Computed values

Calculations on PbGe2WO8 (Cmm2) (on the lattice of SnGe2WO8) with PBEsol yield an average nearest-neighbor distance ⟨d<sub>NN</sub>⟩ of 1.926 Å and an average Pb-site bond length (6 nearest neighbors) of 2.185 Å.
With HSE06@PBE, we obtain for BeCd2HgS4 (Pm) a theoretical E<sub>gap</sub> of 1.88 eV.
With HSE06@PBE, we obtain for M-YTaO4 (C2/c) a theoretical E<sub>gap</sub> of 6.00 eV. In the lab, YTaO4 (C2/c) shows a band gap of 5.0 eV (transmittance).
With PBE, we obtain for Al<sub>2</sub>N<sub>3</sub>Sc (P6<sub>3</sub>mc) (shear strain of +3.38% between the [1-100] and [11-20] directions) a theoretical E<sub>gap</sub> of 3.24 eV.
Calculations on chromium antimonide (Pnma) (pressure: 10 GPa) with r²SCAN yield a DOS near E<sub>F</sub> (about ±0.2 eV) of 0.327 states/eV per atom, a spin polarisation near the Fermi level of -19.49 % and a largest local magnetic moment (spin contribution) of 2.677 Bohr magnetons. In experiments on CrSb (B8_1 (NiAs type), P63/mmc) at ambient pressure, the ordered moment is 2.7 μB (for Cr, given as 2S, below Neel point, neutron diffraction).
With PBEsol, we obtain for NbO<sub>5</sub>Ta (Pmn2<sub>1</sub>) (-3% uniaxial strain parallel to [001]) a theoretical lowest direct band-gap energy E<sub>dir</sub> of 2.979 eV.
Calculations on ordered Cd<sub>0.5</sub>Hg<sub>0.5</sub>S<sub>0.5</sub>Te<sub>0.5</sub> (P3m1) (+2% (0001) biaxial strain, out-of-plane dimension fixed) with PW91 yield a ΔE vs. the undeformed cell of 7.620 meV per atom and an avg. in-plane stress (+ = tension) of 1.820 GPa.
With vdW-DF, we obtain for CoFe<sub>2</sub>Mn<sub>2</sub> (Cm) ((001) plane strained biaxially by +1.2%) (remark: doubtful) a total magnetic moment per atom of 0.35 μB per atom.
With r²SCAN, we obtain for ordered Sc<sub>0.5</sub>Al<sub>0.5</sub>N (R-3m) (+1% uniaxial strain parallel to [11-20]) a directionally averaged hole effective mass (harmonic mean) of 0.487 mₑ, a ΔE vs. the undeformed cell of 1.287 meV per atom and a longitudinal stress in uniaxial tension (+) or compression (−) of 4.043 GPa.
With SevenNet-0 (machine-learned potential), we obtain for CaMnSe<sub>2</sub> (I4<sub>1</sub>/amd) a V/N of 23.2 Å³ per atom.
Calculations on BaSc2ZrO6 (R32) with SevenNet-l3i5 (machine-learned potential) yield a V/N of 13.6 Å³ per atom.
With PBEsol, we obtain for CHf<sub>3</sub>N (R-3) (remark: doubtful) a ΔE<sub>f</sub> of -1.18 eV/atom.
Calculations on ordered Mg<sub>0.5</sub>Zn<sub>0.5</sub>O (P4/mmm) (-2.25% (100) biaxial strain, out-of-plane dimension fixed) with PET-OMat-S (machine-learned potential) yield a ΔE vs. the undeformed cell of 12.52 meV per atom and an avg. in-plane stress (+ = tension) of -9.547 GPa.
With MACE-MPA-0 (machine-learned potential), we obtain for ordered VNiGe<sub>0.25</sub>Si<sub>0.75</sub> (Pm) a compression modulus of 178 GPa.
Calculations on ordered Ta<sub>0.5</sub>Nb<sub>0.5</sub>As<sub>0.5</sub>P<sub>0.5</sub> (Pmm2) ((001) plane strained biaxially by -0.75%) with r²SCAN yield a first-shell As bond distance (max.) of 2.612 Å and a (001) out-of-plane strain of 0.697 %.
With rev-vdW-DF2, we obtain for Cl<sub>2</sub>FeN<sub>2</sub>V (P-6m2) (+2% axial strain along [1-100] at fixed cross-section) a total magnetic moment per atom of 0.75 μB per atom.
Calculations on ReW3Se4Te4 (P3m1) with r2SCAN+rVV10 yield a V/N of 23.1 Å³ per atom.
With r2SCAN+D4, we obtain for In2SeS (P-6m2) a ΔE<sub>f</sub> of -0.71 eV/atom.
With MACE-MPA-0 (machine-learned potential), we obtain for TiSiO4 (P63mc) a ΔE<sub>f</sub> of -3.04 eV/atom.
Calculations on Ni3GeSi2 (P21/m) (+2% biaxial strain in the (001) plane) with PBEsol yield a lattice constant a of 5.819 Å, a b of 3.210 Å, a lattice parameter c of 7.746 Å, a ρ<sub>calc</sub> of 7.009 g/cm³, an average nearest-neighbor distance ⟨d<sub>NN</sub>⟩ of 2.352 Å and a shortest bond length from Ge to its first coordination sphere of 2.371 Å.
Calculations on PtSn<sub>4</sub>Te<sub>10</sub> (P-3m1) with PBEsol yield a DOS near E<sub>F</sub> (about ±0.4 eV) of 0.553 states/eV per atom.
With PBE, we obtain for ordered TlBr<sub>0.5</sub>Cl<sub>0.5</sub> (P4/mmm) (remark: doubtful) a directionally averaged hole effective mass (harmonic mean) of 0.334 mₑ.
With PBE+U, we obtain for Na2Ni2Ge2O7 (Ama2) a largest local magnetic moment (spin contribution) of 1.800 Bohr magnetons.
Calculations on As<sub>5</sub>LaY<sub>4</sub> (R-3m) with SevenNet-0 (machine-learned potential) yield a lowest zone-center optical phonon frequency (negative if imaginary) of 49.82 1/cm.